Crystal, Space group, System, Functional, Remark, Result, measured
YScAl2N4, P4mm, -, PET-OMat-S (machine-learned potential), without LO-TO splitting, highest zone-center phonon 791 cm-1, -
ordered Hf₀.₅Ti₀.₂₅Zr₀.₂₅N, I-4m2, -, PBE, -, volume 11.4 Å³/atom, -
TaNbRu2Sb2, P-4m2, -, PET-OMAD-S (machine-learned potential), -, shear modulus (Hill average) 59.91 GPa; Young's modulus (Hill average) 161.6 GPa; highest zone-centre vibration of the computed cell 234.1 cm⁻¹; energy of mixing from TaRuSb and NbRuSb in the F-43m structure -1.595 meV/atom; Poisson's ratio (Hill average) 0.349; longitudinal speed of sound in a polycrystal 4.981 km/s, -
IrCu, P4/mmm, -, LDA, doubtful: it includes the strain energy of another functional's geometry, formation energy 0.29 eV/atom, -
bcc molybdenum, -, shear strain of +1.5% between the [110] and [001] directions, r²SCAN, -, electron-phonon coupling constant λ 0.419; electrons' mean free path at 300 K 13.28 nm, "Mo (bcc, Im-3m): electron–phonon coupling constant = 0.41 (by McMillan's formula, Coulomb pseudopotential taken as 0.13)"
AuIn₂, Fm-3m, +1% equibiaxial strain in (111), RPBE, -, theoretical band gap 0.00 eV, "unstrained AuIn2 (Fm-3m): band gap = 0 eV (a metal, no gap)"
ordered Cd₀.₅Zn₀.₅Se, P-4m2, uniaxial [001] strain of -1%, PBE+D3, -, volume 25.7 Å³/atom, -
ordered Ga₀.₂₅Al₀.₇₅Sb, I-42m, -, WC, -, electron effective mass 0.14 m_e, -
CuAu-ordered Ga₀.₅Al₀.₅N, -, -, PBE, -, hole mass (harmonic mean over directions) 0.480 m_e, -
wurtzite cadmium telluride, -, 4.5 GPa, PBEsol, -, elastic constant C33 91.10 GPa; elastic constant C44 8.87 GPa; Poisson's ratio (Hill average) 0.419; longitudinal speed of sound in a polycrystal 3.455 km/s; transverse speed of sound in a polycrystal 1.292 km/s; elastic Debye temperature 138.4 K, "CdTe (sphalerite, F-43m) at ambient pressure: Debye temperature = 158 K (best fit to thermal property data); CdTe (zincblende, F-43m) at ambient pressure: Poisson's ratio = 0.41, longitudinal speed of sound = 3.4 km/s (300 K), transverse speed of sound = 1.7 km/s (300 K)"
NaCl-type strontium sulfide, -, -, PBEsol, -, volume 26.6 Å³/atom, volume = 27.26 Å³/atom (diffraction)
Al2AsP, R-3m, -, r²SCAN, -, formation energy -0.32 eV/atom, -
ordered Hf₀.₂₅Zr₀.₇₅N, P-6m2, -, LDA, -, volume 11.5 Å³/atom, -
zinc-blende mercury telluride, -, -, PBEsol, -, bulk modulus 42 GPa, bulk modulus = 42.3 GPa
nitratine (sodium nitrate), -, 5 GPa, HSE06@PBE, -, theoretical smallest direct gap 5.608 eV, -
cubic sodium sulfide, -, -3% equibiaxial strain in (110), MACE-MPA-0 (machine-learned potential), -, "energy relative to the unstrained cell 9.434 meV/atom; mean in-plane stress, positive in tension -2.201 GPa", -